First-principles data

crystal, symmetry, case, lab value, theory, remark, result
tetragonal Sr-Zr-Pt compound SrZrPt₂ (110), P4/mmm, 9.6 Å film, -, r²SCAN, -, mean NN distance 2.820 Å; film thickness (nucleus to nucleus) 8.042 Å; shortest interatomic distance d_min 2.675 Å
orthorhombic Ga₄PAsSb₂, Pmm2, "neutral Ga antisite on the P site (Ga(P)), 32-atom cell, from the pure elements", -, GGA-PBEsol, -, formation enthalpy 1.32 eV
Pt5AlSi, P4/mmm, -, -, HSE, -, density of states N(E) averaged over approximately E_F ± 0.4 eV 0.324 states/eV per atom
A15 Nb₃Au, -, -, -, HSE, -, density of states N(E) averaged over approximately E_F ± 0.4 eV 1.040 states/eV per atom
tetragonal Co-Ni-Ir compound Co₂Ni₅Ir, I4/mmm, -, -, PBEsol+DMFT, -, calculated E_g 0.00 eV
orthorhombic CV₂ (001), Pbcn, 7.5 Å film, -, GGA-PBEsol, -, vacuum work function 3.43 eV
rhombohedral Ti₈C₅O₃, R3̄m, "neutral Ti vacancy (V(Ti)) (next to 4 C and 2 O), 32-atom cell, from the pure elements", -, r²SCAN, -, formation enthalpy 4.91 eV
Rb₂MgHF₃, -, "(100)-oriented film, about 10 Å thick ({100} on the underlying tetragonal axes)", -, r²SCAN, -, VBM depth below vacuum 4.78 eV
Pt4S2Se5Te, P3m1, "neutral Pt vacancy (site 3 of 4), 36-atom cell", -, HSE06+D3(BJ), -, density of states N(E) averaged over approximately E_F ± 0.4 eV 0.246 states/eV per atom
tetragonal EuCuOSe, P4/nmm, "Eu-site Zr (Zr(Eu)), 1 in 8", -, r²SCAN, doubtful: it includes the strain energy of another functional's geometry, energy of substitution -1.49 eV
monoclinic titanium chloride TiCl₃, C2/c, "2D sheet, 1 layer", -, rVV10, -, magnetic moment per atom 0.25 Bohr magnetons per atom
tetragonal Sc-Hf-Rh-Zn compound ScHfRhZn, P4mm, -, -, PET-OMat-S (machine-learned potential), -, mean atomic volume 17.9 Å³ per atom
La3LuW6O24, P1, -, -, r²SCAN, doubtful, hole effective mass m_h* harmonically averaged over directions 4.217 m₀
Mg5Au4Ge, P4/mmm, -, -, HSE, doubtful: it includes the strain energy of another functional's geometry, formation energy per atom -0.48 eV per atom
indium cobalt nickel antimonide In₂CoNiSb₂, -, "(112̄0)-oriented film, about 9 Å thick ({110} on the underlying cubic axes)", -, HSE, -, vacuum work function 4.57 eV
tetragonal gallium aluminum nitride GaAl₂N₃ (100), I4̄m2, 9.4 Å film, "GaAl2N3 (alloy, P63mc): band gap = 4.87 eV (film, optical transmittance and reflectance)", HISS, -, calculated minimum vertical band gap 4.417 eV